DFT results

With r²SCAN, we obtain for zinc silicate-IV a volume per atom of 11.5 Å³/atom. Experimentally, Zn2SiO4 (R-3) has a volume of 12.46 Å³/atom (diffraction).
Calculations on SrPtSi (P2_13, No. 198) with r²SCAN yield a net magnetization of 0.00 Bohr magnetons per atom.
Calculations on MgHf3N4 (C2/m) with r²SCAN yield a density ρ of 11.30 g cm⁻³, a ΔE vs. competing phases of 34 meV atom⁻¹, a cohesive energy per atom of 6.79 eV per atom and a DOS at EF of 0.20 per eV per atom.
With HSE06, we obtain for LuYO2(O2) (Cm, No. 8) a calculated minimum direct band gap of 5.93 eV.
Calculations on CuNpSe2 (P2_1/c, No. 14) with r²SCAN yield a calculated Kane energy parameter of the lowest vertical band-to-band transition of 0.07 eV.
Calculations on BeSiAsP (Cc, No. 9) with r²SCAN yield a r2SCAN-BTE κl ∥ a at 300 K of 74.59 W/(m·K), a κph(300 K) parallel to b from the Peierls–Boltzmann equation at the r²SCAN level of 74.74 W/(m·K), a κph ∥ c (300 K, BTE, r2SCAN) of 79.80 W/(m·K), a κ-weighted median phonon MFP (r2SCAN, BTE, 300 K) of 557.2 nm, a direction-averaged phonon thermal conductivity of the isotopically pure crystal at 300 K from the Boltzmann transport equation with r2SCAN of 76.61 W/(m·K) and a four-phonon (4ph) share of scattering among the phonons responsible for heat transport at 300 K from the Peierls–Boltzmann equation in r2SCAN of 5.3 %.
Calculations on Ca2ZrO4 (P4122) with r²SCAN yield a volume per atom of 14.8 Å³/atom.
Calculations on HfTa2C3 (Immm, No. 71) with r²SCAN, with independent particles yield a thin-film extinction coefficient (k) at λ = 193 nm of 2.13 and a film refractive index at 193 nm of 2.09.